Computed values

- wurtzite CdS, (10-10)-oriented surface, slab thickness = 14.3 Å: PBEsol ⟨d_NN⟩ 2.479 Å, slab thickness between the outermost nuclei 12.31 Å, shortest nearest-neighbor distance 2.400 Å
- rock-salt PbSe (space group Fm-3m), (110) surface, 4.4 Å film: PBEsol EA 3.29 eV [experimental value: PbSe (Fm-3m): electron affinity = 4.2 eV]
- fluorite-type CoSi2 (space group Fm-3m, cubic), (110)-oriented surface, slab thickness = 3.8 Å: LDA (remark: doubtful: it includes the strain energy of another functional's geometry) surface energy per unit area 1.97 J/m²
- normal spinel Mg2SnO4 (space group Fd-3m): MACE-MPA-0 (machine-learned potential) shear modulus (VRH average) 67.77 GPa, Young's modulus (Voigt–Reuss–Hill average) 176.4 GPa, elastic stiffness constant C11 204.3 GPa, elastic stiffness constant C12 119.6 GPa, elastic stiffness constant C44 92.94 GPa, Voigt-Reuss-Hill Poisson ratio ν_VRH 0.301
- 2H-WTe2 (space group P63/mmc), sheet, 3 layers: LDA calculated min. direct gap 1.162 eV
- CoCuAl2 (space group Pmc21, orthorhombic), (010)-oriented surface, slab thickness = 15.3 Å: vdW-DF-C09 vacuum work function 4.35 eV
- Si3C (space group R3m, rhombohedral), (11-20)-oriented surface, slab thickness = 6.6 Å: PBE DOS within ~0.2 eV of E_F 0.322 states/eV per atom
- ZnSn3O4 (space group I4mm, tetragonal), two-dimensional crystal, number of layers: 3: PET-OMat-S+D3(BJ) (machine-learned potential) energy of cleavage 0.42 J/m²
- BaGa2As2 (space group P21/c, monoclinic), (010)-oriented surface, slab thickness = 5.1 Å: PBE0@PBE IP 4.07 eV
- α-SnO, two-dimensional crystal, number of layers: 3: rev-vdW-DF2 calculated min. direct gap 1.857 eV [experimental value: bulk SnO (P4/nmm): smallest direct gap = 2.5 eV]
- GeC5Si2 (space group Cm, monoclinic): r2SCAN shortest nearest-neighbor distance 1.577 Å
- B6N3AsP2 (space group P31m, trigonal): PBEsol atomic volume 9.0 A^3/atom
- Li2Sn5 (space group P4/mbm), (100) surface, 5.1 Å film: PBEsol ⟨d_NN⟩ 2.907 Å, slab thickness between the outermost nuclei 2.661 Å, shortest nearest-neighbor distance 2.854 Å
- LiAgF2 (space group I-42d, tetragonal), (110)-oriented surface, slab thickness = 7.3 Å: PBE calculated min. direct gap 2.125 eV
- rock-salt TlCl, neutral Tl vacancy (V_Tl), cell size N_atoms = 32: PBEsol calculated width of the largest electronic gap close to E_F 2.087 eV, calculated ε(lowest unoccupied) − ε(highest occupied) 0.000 eV [experimental value: undoped TlCl (Pm-3m): band gap = 3.2 eV (single crystal, luminescence excitation spectra)]
- ordered AlSe0.875S0.125 (space group Cm, monoclinic), Si on the Al site (Si_Al) (site 8 of 8), 1-in-16 replacement: PBE+D3(BJ) (remark: doubtful: the moment doesn't fit the electron count, so bands are partly filled on this k-mesh) total magnetization of the cell 0.819 Bohr magnetons, largest local magnetic moment (spin contribution) 0.047 Bohr magnetons